## tetragonal TiWTe8 (P422)
PET-MAD-S 1.6 (machine-learned potential) results
G_Hill: 16.73 GPa
Young's modulus E in the Hill approximation: 41.81 GPa
elastic modulus C11: 69.11 GPa
elastic modulus C12: 11.10 GPa
elastic modulus C13: 1.81 GPa
elastic modulus C33: 82.88 GPa

## cubic Hg4TeSe3 (P-43m)
SevenNet-l3i5 (machine-learned potential) results
G_Hill: 11.91 GPa
Young's modulus E in the Hill approximation: 32.57 GPa
highest zone-center phonon frequency of the computed cell: 153.9 cm-1
excess enthalpy over a mechanical mixture of F-43m HgTe and F-43m HgSe: 10.91 meV/atom
Poisson's ratio ν_H in the Hill approximation: 0.367
aggregate compressional wave velocity V_P: 2.756 km s⁻¹

## InN (F-43m)
GFN1-xTB (tight binding) results
G_Hill: 30.63 GPa
Young's modulus E in the Hill approximation: 81.21 GPa
elastic modulus C11: 110.5 GPa
elastic modulus C12: 61.13 GPa
elastic modulus C44: 35.41 GPa
Poisson's ratio ν_H in the Hill approximation: 0.326

## monoclinic In4GaSb3As2 (Cm)
SevenNet-0 (machine-learned potential) results
G_Hill: 13.77 GPa
Young's modulus E in the Hill approximation: 37.03 GPa
highest zone-center phonon frequency of the computed cell: 191.9 cm-1
excess enthalpy over a mechanical mixture of Imm2 In4GaAs5 and Imm2 In4GaSb5: 9.183 meV/atom
Poisson's ratio ν_H in the Hill approximation: 0.345
empirical Vickers hardness estimate: 2.079 GPa

## beta-carborundum
PET-MAD-S 1.6 (machine-learned potential) results
G_Hill: 172.2 GPa
Young's modulus E in the Hill approximation: 403.1 GPa
elastic modulus C11: 355.7 GPa
elastic modulus C12: 128.0 GPa
elastic modulus C44: 227.3 GPa
Poisson's ratio ν_H in the Hill approximation: 0.171
observed: shear modulus = 192 GPa (zinc blende (3C, beta), quoted earlier experiment), Young's modulus = 450 GPa (polycrystal, CVD, average of commercial grades), C11 = 390 GPa (cubic), C12 = 142 GPa (cubic), C44 = 256 GPa (zinc blende (3C, beta), quoted earlier experiment), Poisson's ratio = 0.19 (β)

## In2AlAs2Sb (P3m1)
LDA results
G_Hill: 26.95 GPa
Young's modulus E in the Hill approximation: 69.86 GPa
elastic modulus C11: 96.15 GPa
elastic modulus C12: 40.12 GPa
elastic modulus C13: 32.79 GPa

## cubic Mg3ZnO4 (P-43m)
PET-OMat-S (machine-learned potential) results
G_Hill: 48.73 GPa
Young's modulus E in the Hill approximation: 128.3 GPa
excess enthalpy over a mechanical mixture of F-43m ZnO and F-43m MgO: -9.307 meV/atom

## CuAu-ordered InGaP2 (P-4m2)
MACE-MPA-0 (machine-learned potential) results
G_Hill: 36.21 GPa
Young's modulus E in the Hill approximation: 93.48 GPa
highest zone-center phonon frequency of the computed cell: 330.2 cm-1
excess enthalpy over a mechanical mixture of F-43m InP and F-43m GaP: 21.60 meV/atom
Poisson's ratio ν_H in the Hill approximation: 0.291
aggregate compressional wave velocity V_P: 5.341 km s⁻¹

## monoclinic Ag2CuSn (P21/m)
PET-MAD-S 1.6 (machine-learned potential) results
G_Hill: 21.54 GPa
Young's modulus E in the Hill approximation: 59.73 GPa
Poisson's ratio ν_H in the Hill approximation: 0.386
aggregate compressional wave velocity V_P: 3.491 km s⁻¹
transverse acoustic velocity v_T in polycrystalline form: 1.503 km s⁻¹
elastic-constant Debye temperature T_D: 195.4 K

## triclinic Si3GeAs4O2 (P1)
MACE-MPA-0 (machine-learned potential) results
G_Hill: 24.63 GPa
Young's modulus E in the Hill approximation: 58.90 GPa
highest zone-center phonon frequency of the computed cell: 785.3 cm-1
excess enthalpy over a mechanical mixture of Cmc21 Si2As2O and Cmc21 Ge2As2O: 2.890 meV/atom
Poisson's ratio ν_H in the Hill approximation: 0.196
aggregate compressional wave velocity V_P: 4.158 km s⁻¹

## In2PAs (P3m1)
r2SCAN+rVV10 results
G_Hill: 30.57 GPa
Young's modulus E in the Hill approximation: 79.28 GPa
elastic modulus C11: 109.2 GPa
elastic modulus C12: 48.24 GPa
elastic modulus C13: 35.52 GPa
elastic modulus C33: 128.2 GPa

## monoclinic Cd2HgZn2Se5 (Cm)
PET-OMAD-S (machine-learned potential) results
G_Hill: 19.12 GPa
Young's modulus E in the Hill approximation: 51.39 GPa
highest zone-center phonon frequency of the computed cell: 212.0 cm-1